DFT results

| crystal | space group | system | functional | result | experiment |
|---|---|---|---|---|---|
| CuSn2Sb3 | #9 | (010)-oriented surface | r2SCAN+rVV10 | surface energy 0.68 J/m² | - |
| Gd4Te7 | P2 | temperature: 300 | Boltzmann equation in r2SCAN+rVV10 | mean width of the phonons, as a share of their frequency, at 300 K by the Boltzmann equation in r2SCAN 1.40 %; share of the lattice thermal conductivity that is tunnelling between modes at 300 K by the Boltzmann equation in r2SCAN 9.00 % | - |
| Ca2HgTl | #38 | - | DFT-r2SCAN | root-mean-square Fermi velocity 5.56 10⁵ m/s; plasma frequency along a 2.87 eV; plasma frequency along b 5.25 eV; plasma frequency along c 1.93 eV | - |
| CuInTe2 | #122 | - | DFT-HSE06 | theoretical band gap 1.03 eV | band gap = 0.95 eV |
| GaS2 | #2 | - | r2SCAN+D4 | bulk modulus 24 GPa | - |
| Zr4SiC2 | #194 | - | DFT-r2SCAN | formation energy -0.77 eV per atom | - |
| La2Fe2Se5 | #36 | - | DFT-r2SCAN | shear modulus 30 GPa; Young's modulus 79 GPa | - |
| AgCdGaTe3 | #8 | - | DFT-HSE06 | theoretical least direct gap 0.70 eV; density 5.74 g/cm³; energy above competing phases 22 meV/atom | - |
| Hf5Zr2N2 | #12 | - | DFT-r2SCAN | volume 18.2 Å³ per atom | - |
| Al2TeS2 | #109 | - | DFT-HSE06 | magnetic moment 0.00 μB per atom | - |
| B-Nb2O5 | - | - | Boltzmann equation in r2SCAN | share of the lattice thermal conductivity that is tunnelling between modes at 300 K by the Boltzmann equation in r2SCAN 7.00 %; ratio of the best direction's lattice thermal conductivity to the worst's at 300 K by the Boltzmann equation in r2SCAN 1.47; lattice thermal conductivity in its worst direction at 300 K by the Boltzmann equation in r2SCAN 5.61 W/(m K); mean width of the phonons, as a share of their frequency, at 300 K by the Boltzmann equation in r2SCAN 2.10 %; mean lattice thermal conductivity in r2SCAN at 300 K 7.06 W/(m K) | Nb2O5 (amorphous): thermal conductivity = 1.1 W/(m K) (film, 298 K, after heating to 500 C, picosecond thermoreflectance) |
| Ti4Ga5 | #139 | (411)-oriented surface | DFT-r2SCAN | surface energy 1.71 J/m² | - |
| ZnIn2Se4 | #164 | - | r2SCAN+rVV10 | lattice thermal conductivity along a at 300 K by the Boltzmann equation in r2SCAN 4.90 W/(m K); lattice thermal conductivity along b at 300 K by the Boltzmann equation in r2SCAN 4.90 W/(m K); lattice thermal conductivity along c at 300 K by the Boltzmann equation in r2SCAN 0.71 W/(m K); free path beyond which half of the heat is carried at 300 K by the Boltzmann equation in r2SCAN 32.9 nm; mean lattice thermal conductivity with one isotope of each element at 300 K by the Boltzmann equation in r2SCAN 3.56 W/(m K); share of the heat-carrying phonons' scattering that is by four-phonon collisions at 300 K by the Boltzmann equation in r2SCAN 10.9 % | - |
| ordered Cd0.8Zn0.2Te | #82 | temperature: 300, mass of: Te, mass: 32.1 | Boltzmann equation in r2SCAN, with Te's mass set to 32.1 | mean lattice thermal conductivity at 300 K by the Boltzmann equation in r2SCAN, with one element's mass changed 6.34 W/(m K); lattice thermal conductivity in its best direction at 300 K by the Boltzmann equation in r2SCAN, with one element's mass changed 6.54 W/(m K); lattice thermal conductivity in its worst direction at 300 K by the Boltzmann equation in r2SCAN, with one element's mass changed 5.96 W/(m K); ratio of the best direction's lattice thermal conductivity to the worst's at 300 K by the Boltzmann equation in r2SCAN, with one element's mass changed 1.10; mean lattice thermal conductivity with one isotope of each element at 300 K by the Boltzmann equation in r2SCAN, with one element's mass changed 6.48 W/(m K); mean width of the phonons, as a share of their frequency, at 300 K by the Boltzmann equation in r2SCAN, with one element's mass changed 0.99 % | - |
| Ba3ThTe7 | #44 | - | AMSET without the carriers' screening of phonons (r2SCAN's bands fitted to HSE06's, with spin-orbit coupling) | mobility of electrons at 300 K by AMSET 67 cm²/(V s); peak power factor with electrons at 300 K by AMSET 9.4 μW/(cm K²); Seebeck coefficient with 10¹⁹ electrons per cm³ at 300 K by AMSET -284 μV/K; peak figure of merit with electrons at 300 K for an assumed lattice 0.25; mobility of electrons at 300 K by AMSET along the second-best axis 17 cm²/(V s); rate at which polar phonons scatter electrons in the pure crystal at 300 K 90.1 per ps | - |
| ordered Hf1.5Zr0.5N | #12 | - | linear response in r2SCAN | electron-phonon coupling λ 0.59 | - |
| YPtF7 | P21 | - | r2SCAN0 | volume 14.0 Å³ per atom | - |
| ZnWN2 | P63/mmc | - | DFT-HSE06 | least vertical distance from the electrons' band to the next, near its edge, in HSE06, up to 5 eV 1.30 eV | - |
| In2Se3 | #164 | - | an independent-particle absorption spectrum (r2SCAN, shifted to r2SCAN+rVV10's gap) | theoretical height of the onset of absorption above the band gap 0.57 eV | - |
| pyrite-type MgSe2 | Pa-3 | - | DFT-r2SCAN | density 4.48 g/cm³; energy above competing phases -11 meV/atom; cohesive energy 3.25 eV/atom | - |
| AgIn2AsS2 | #119 | - | HSEsol | theoretical band gap 0.74 eV | - |
| SrGe2 | P-3m1 | - | linear response in r2SCAN | electron-phonon coupling λ 0.15 | - |
| CdTeO4 | #60 | - | DFT-r2SCAN | density 6.40 g/cm³; energy above competing phases -44 meV/atom; cohesive energy 3.64 eV/atom | - |
| fingerite (Cu11V6O26) | - | gap: HSE06, wavelength: 589, thickness: 500 | r2SCAN+U with independent particles and HSE06's gap, at long wavelengths | long-wave refractive index by independent particles 2.19; long-wave birefringence by independent particles 0.137 | - |